## Sm6O6TeS2 (P-31m)
GGA-PBEsol results
atomic volume: 17.9 Å³ per atom

## PdPtCo2Si2 (P-4m2)
rSCAN results
atomic volume: 13.6 Å³ per atom

## Li2Au (Pnma)
MS-PBEl results
atomic volume: 15.1 Å³ per atom

## GaHgCl4 (P-1), P = 4 GPa
HSE06+D3 results
atomic volume: 23.4 Å³ per atom

## Pb2Li2Se3 (C2/m)
PET-MAD-S 1.6 (machine-learned potential) results
atomic volume: 26.2 Å³ per atom

## Fe2Y4Cd3 (P2/m), FM ordering
GGA-PBEsol results
atomic volume: 22.1 Å³ per atom

## CoRuSi4 (R-3m)
r²SCAN results
atomic volume: 13.7 Å³ per atom

## NiMn2Si (I4/mmm)
GGA-PBEsol results
atomic volume: 10.9 Å³ per atom

## Nb3C2 (P4/mbm)
HSE06 results
atomic volume: 11.9 Å³ per atom

## Co8MoWTi2 (P3m1)
EAM (force field) results
atomic volume: 13.0 Å³ per atom

## Ru6TiSi5 (Cmmm), +0.5% [010] uniaxial strain
MACE-MPA-0 (machine-learned potential) results
atomic volume: 12.9 Å³ per atom

## MnRbCsF5 (Pmmm)
HSE06 results
atomic volume: 20.9 Å³ per atom

## C8H10N2 (P2_1/c), P = 6 GPa
r2SCAN+D3(BJ) results
atomic volume: 6.9 Å³ per atom
experiment: C8H10N2 (P21/c) at ambient pressure: volume 9.35 Å³/atom (295 K, diffraction)

## Y4AsP2Se (P2/m)
PET-MAD-S 1.6 (machine-learned potential) results
atomic volume: 23.6 Å³ per atom

## NiHfSi3 (P2/m), +1.6% (100) biaxial strain
GGA-PBEsol results
atomic volume: 14.9 Å³ per atom

## In2Co (Fddd), P = 7.5 GPa
PET-OMat-S (machine-learned potential) results
atomic volume: 17.3 Å³ per atom
experiment: In2Co (Fddd) at ambient pressure: volume 18.46 Å³/atom (diffraction)

## Pb7S5Se2 (C2/m)
MACE-MPA-0 (machine-learned potential) results
atomic volume: 28.1 Å³ per atom

## Pt5SSe8Te (P3m1), -1% biaxial strain in the (0001) plane
r2SCAN+D3(BJ) results
atomic volume: 21.1 Å³ per atom

## D019 Ti3Sn (P63/mmc), +2% biaxial strain in the (0001) plane
GGA-PBEsol results
atomic volume: 17.8 Å³ per atom

## GaMnIrFe (F-43m)
HSE12s results
atomic volume: 14.4 Å³ per atom

## Ru2Pu (P6_3/mmc)
GGA-PBEsol results
atomic volume: 16.7 Å³ per atom
experiment: Ru2Pu (Fd-3m): volume 17.38 Å³/atom (diffraction)

## AlHgCuSe3 (Cm)
HSE06 results
atomic volume: 24.2 Å³ per atom

## Al3GaP2As2 (Amm2), -0.8% (010) biaxial strain
PET-OMat-S (machine-learned potential) results
atomic volume: 21.9 Å³ per atom

## tin monosulfide (SnS) (P2_1/m), +3% (010) biaxial strain
HSE06 results
atomic volume: 26.0 Å³ per atom
experiment: unstrained SnS (Pnma): volume 24.19 Å³/atom (diffraction)